alpha-HgS by r2SCAN+rVV10 (remark: without LO-TO splitting) => highest-frequency Γ mode without LO–TO splitting 339 cm^-1 [observed: highest zone-centre phonon = 342 cm⁻¹ (Raman and infrared spectroscopy)]
Na3B7O12 [No. 2] by r²SCAN (remark: without LO-TO splitting) => highest-frequency Γ mode without LO–TO splitting 1496 cm^-1